## GaCl3 in C2/m
rev-vdW-DF2 results
volume: 29 Å³/atom
lab value: volume 29.31 Å³/atom (diffraction)

## OH2I2 in Cm
r2SCAN+D4 results
volume: 26 Å³/atom

## LiMg4GaO6 in C2/m
HSE results
volume: 9 Å³/atom

## LiVPO4 in Cmcm, orthorhombic
PBE+U results
volume: 10 Å³/atom

## NaCl in Pm-3m
r²SCAN results
volume: 27 Å³/atom
lab value: NaCl (Fm-3m): volume 22.42 Å³/atom (295 K, diffraction)

## Rh6Pt3B in P-31m
r²SCAN results
volume: 14 Å³/atom

## strontium cobalt hydride SrCoH3 in Pm-3m, cubic
r²SCAN results
volume: 10 Å³/atom

## double perovskite K2NaGaF6
r2SCAN0 results
volume: 14 Å³/atom

## NiSe6I2 in P-1, triclinic
r2SCAN+rVV10 results
volume: 29 Å³/atom

## Ca2RuO3I in Cmcm, orthorhombic
r2SCAN+rVV10 results
volume: 16 Å³/atom

## Na5Li(O2)3 in P-6m2
r²SCAN results
volume: 12 Å³/atom

## (CNCl)2(C2Cl6) in C2/m, monoclinic
r2SCAN+D4 results
volume: 24 Å³/atom

## strontium samarium iron oxide SrSmFeO4 in Aem2, orthorhombic
r2SCAN+U results
volume: 13 Å³/atom

## Y3CBr3 in R-3, rhombohedral
r2SCAN+rVV10 results
volume: 26 Å³/atom

## RbNi(SeH)Se in P21/m, monoclinic
r²SCAN results
volume: 25 Å³/atom

## Cs2Ra2Pt3 intermetallic in I213, cubic
r²SCAN results
volume: 35 Å³/atom